Computed values

perovskite CsCaF₃ by DFT-r2SCAN -> modulus of rigidity (G) 31 GPa, E 78 GPa; vs experimental value: shear modulus 30.6 GPa (Voigt average of measured elastic constants)
PbNb₂O₆ (C2/c) by r2SCAN+rVV10 -> enthalpy of formation -2.65 eV per atom
Pt₂Au₃ (R-3m) by DFT-r2SCAN -> net spin moment 0.00 μ_B/atom
Ca₈Gd₁₅AgO₃₂ (C2/m) by DFT-r2SCAN -> bulk modulus K 111 GPa
α-AgVO₃ by DFT-HSE06 -> computed smallest direct gap 3.36 eV, computed band gap with SOC 3.09 eV
LaBi₂₂MoAs₈Se₂₄ (P1) by r2SCAN+rVV10 -> density ρ 7.34 g/cc, signed distance to the hull of all other phases (positive above) 95 meV/atom, atomisation energy per atom 3.11 eV per atom
Ni₂VSn (I4/mmm) by DFT-r2SCAN -> density ρ 7.44 g/cc, atomisation energy per atom 4.39 eV per atom, density of states at the Fermi level 0.401 per eV per atom
SrIn₂Se₂ (R-3m) by r2SCAN+rVV10 -> bulk modulus K 38 GPa
HfGa (Cmcm), (0 0 1) facet by DFT-r2SCAN -> surface energy σ 2.09 J/m²
Ge₂MoN₄ (P6₃/mmc) by DFT-r2SCAN -> modulus of rigidity (G) 72 GPa, E 175 GPa
AgMgPS₄ (Pc) by r2SCAN+rVV10 -> net spin moment 0.00 μ_B/atom
LaZn₂Ga₄ (P-4m2), (1 1 2) facet by DFT-PBEsol -> surface energy σ 0.76 J/m²